First-principles data

Formula	Symmetry	Case	Functional	Result	measured
cubic GeTe	-	-	PBEsol	calculated direct band gap 0.165 eV	-
cubic RuMoSi	No. 216	-	PBEsol	elastic tensor component C44 100.1 GPa; VRH Poisson's ratio 0.343; aggregate compressional wave velocity V_P 6.553 km s⁻¹; transverse elastic wave velocity in the polycrystal 3.205 km s⁻¹; θ_D from the mean sound velocity 426.4 K	-
cubic SnTiBa2O6	No. 225	-	PBE	volume per atom 13.9 Å³ per atom	-
monoclinic GaSc2Y2N5	No. 8	-	LAK	hole effective mass (harmonic mean over directions) 0.542 m₀	-
orthorhombic SnSr2S4	No. 40	+1% uniaxial strain along [100]	PET-OMAD-S (machine-learned potential)	volume per atom 26.3 Å³ per atom	unstrained SnSr2S4 (Ama2): volume 26.61 Å³/atom (diffraction)
cubic FeMgPbH6	No. 216	-	r2SCAN	hole effective mass (harmonic mean over directions) 3.067 m₀	-
tetragonal CuPb2Tl2O6	No. 139	at 5 GPa	LDA	near-Fermi-level density of states (DOS, window half-width ≈ 0.4 eV) 0.110 states/eV per atom	-
orthorhombic MoW6	No. 69	-1% biaxial strain in the (010) plane	PBE	near-Fermi-level density of states (DOS, window half-width ≈ 0.2 eV) 0.485 states/eV per atom; strain energy 5.574 meV atom⁻¹; direction-averaged in-plane stress σ_ip (positive for tension) -5.711 GPa	-
monoclinic ZnMgSi2N4	No. 7	-1% biaxial strain in the (001) plane	PBE	unit-cell edge length a 5.003 Å; unit-cell parameter b 5.239 Å; c 8.156 Å; density 3.966 g/cc; nearest-neighbor distance averaged over all atoms 1.827 Å; min. Zn–1NN distance 2.058 Å	-
tetragonal Sn2CaPbO6	No. 123	on the lattice of PbCaTi2O6	PBE	nearest-neighbor distance averaged over all atoms 2.117 Å; mean Sn-site bond distance (CN = 6) 1.963 Å	-
monoclinic TiZr2Pb3O9	No. 8	+0.75% uniaxial strain along [001]	CHGNet 0.3.0+D3(BJ) (machine-learned potential)	volume per atom 14.1 Å³ per atom	-
orthorhombic ordered WS1.5Te0.5	No. 44	+0.5% uniaxial strain along [100]	PBE+D3(BJ)	distance from Te to its farthest first-shell neighbor 2.720 Å; strain averaged over the two transverse directions -0.079 %	-